DFT results

Ba2HgS5 (space group Pnma) / BEEF-vdW / cell volume per atom 29.2 Å³/atom [expt.: volume 27.67 Å³/atom (293 K, diffraction)]
Be2SiO4 (space group R-3) / LAK / cell length a 12.491 Å / unit-cell edge length c 8.276 Å [expt.: a = 12.472, c = 8.252 Å (phenacite)]
YAl2 (space group Fd-3m) / HSEsol / cell length a 7.811 Å [expt.: a = 7.86 Å (MgCu2 type (C15))]
La5Si3 (space group I4/mcm, tetragonal) / PBE0 / cell volume per atom 28.0 Å³/atom [expt.: volume 28.05 Å³/atom (diffraction)]
hauerite (MnS2) (space group Pa-3) / vdW-DF3-opt2 / μ_spin(Mn) 1.04 μ_B [expt.: ordered moment 5 μB (for Mn, 4.2 K)]
beta-Ga2O3 / MS2 / bulk modulus 174 GPa [expt.: bulk modulus 202 GPa (β)]
sinoite (Si2ON2) / LAK / effective isotropic shear modulus μ 107 GPa / polycrystalline Young's modulus E 262 GPa / aggregate Poisson's ratio 0.225 / elastic stiffness constant C11 345 GPa / elastic stiffness constant C12 98.4 GPa / elastic stiffness constant C13 66.8 GPa [expt.: shear modulus 92 GPa (ceramic, hot-pressed), Young's modulus 220 GPa (ceramic, hot-pressed), Poisson's ratio 0.2 (ceramic, extrapolated to zero porosity, MgO additive, ultrasonic phase comparison)]
wolframite-type MgMoO4 (space group P2/c) / HSEsol / cell volume per atom 10.6 Å³/atom [expt.: MgMoO4 (C2/m): volume 13.23 Å³/atom (293 K, diffraction)]